Computed values

Task: estimate the sX-LDA result for InGa2P2Sb in Cm.
Answer: calculated E_g (direct) 0.750 eV

Task: estimate the HSEsol result for a sheet of h-BN in P63/mmc (2 layers).
Answer: calculated E_g (direct) 6.042 eV
Measurements on BN (hexagonal (layered), P63/mmc) find a smallest direct gap of 6.42 eV (film, 300 K, photocurrent excitation spectroscopy).

Q: What does HSE06 give for BaSrZnP2(110) in #36 (film 8.2 angstroms in thickness)?
A: The calculated E_g (direct) is 1.774 eV.

Task: estimate the PBEsol result for MgCN2 (magnesium cyanamide) in #122.
Answer: calculated E_g (direct) 4.329 eV

Task: estimate the r²SCAN result for Cd3O2Cl2(001) in #14 (film 6.0 angstroms in thickness).
Answer: calculated E_g (direct) 2.101 eV

Q: What does HSE06 give for Cs2PdHgCl6 in #139?
A: The calculated E_g (direct) is 3.041 eV.

Task: estimate the HISS result for the (010) surface plane of Sc2S3 (scandium(III) sulfide) in #70 (film 7.7 angstroms in thickness).
Answer: calculated E_g (direct) 2.630 eV
Experiment gives bulk Sc2S3 (Fddd) a band gap of 2.8 eV.

Q: What does HSE06 give for Mg2ZnN2 in C2/m?
A: The calculated E_g (direct) is 1.724 eV.

Q: What does sX-LDA give for the (001) surface plane of RbAuBr4 (rubidium tetrabromoaurate) in #14 (film 13.1 angstroms in thickness)?
A: The calculated E_g (direct) is 1.917 eV.

Q: What does OFR2 give for CaHfO3 in R-3?
A: The calculated E_g (direct) is 5.150 eV.

Task: estimate the HSE06 result for Ga2SeTe2(010) in #9 (film 7.0 angstroms in thickness).
Answer: calculated E_g (direct) 1.483 eV
In experiments on bulk Ga2SeTe2 (defect zincblende with ordered vacancy planes, F-43m), the band gap is 1.22 eV (optical transmission and reflectance).

Q: What does HSE06 give for beta-lead dioxide(001) in #136 (film 6.8 angstroms in thickness)?
A: The calculated E_g (direct) is 1.274 eV.